DFT results

r2SCAN run on Al₅NAs₂Sb₂ (space group #160) finished: density of states within about 0.2 eV of the Fermi energy = 0.090 states/eV per atom
HSE06 run on Pb₃Te₂Br₂ (space group #12), -0.75% biaxial strain in the (001) plane finished: calculated band-gap energy = 1.6 eV
HSEsol run on MoAl5 (space group R32) finished: bulk modulus B0 = 134 GPa
BEEF-vdW run on Lu₃In₅ (space group #65) finished: enthalpy of formation = -0.3 eV/atom
LDA+SOC run on C8H20AsLiO4 (space group C2/c), at 9 GPa finished: net spin moment = 0.1 μB/atom
LDA run on Ni₃Ag (space group #25) finished: density of states within about 0.2 eV of the Fermi energy = 1.546 states/eV per atom, average band velocity magnitude at EF = 1.780 10⁵ m/s, spin polarization near EF = -73.56 %, maximum local spin moment = 0.527 μ_B, E_MCA (positive: easy axis, negative: easy plane) = -0.023 meV atom⁻¹, E_MCA/V (easy axis positive) = -0.322 MJ/m³
PBEsol run on Tl3Ga5C6 (space group Pm) finished: density of states within about 0.4 eV of the Fermi energy = 0.153 states/eV per atom
PBEsol run on Ba₂CoAgN₂ (space group #47) finished: enthalpy of formation = -0.4 eV/atom
HSE06 run on BaZnO₂ (space group #152) finished: mean atomic volume = 17 Å³ per atom [observed: volume 16.84 Å³/atom (diffraction)]
SevenNet-0 (machine-learned potential) run on Ti₅MoFe₆ (space group #71), +3.6% uniaxial strain along [100] (remark: doubtful: it relaxed to a cell whose proportions differ from the given one's by over 8%) finished: mean atomic volume = 13 Å³ per atom
MEAM (force field) run on CrCo (space group #123) (remark: doubtful: it relaxed to a cell whose proportions differ from the given one's by over 8%) finished: mean atomic volume = 11 Å³ per atom
PBEsol run on Hf₂VMoN₂ (space group #38) (remark: without LO-TO splitting) finished: ω_max(Γ) = 648 cm^-1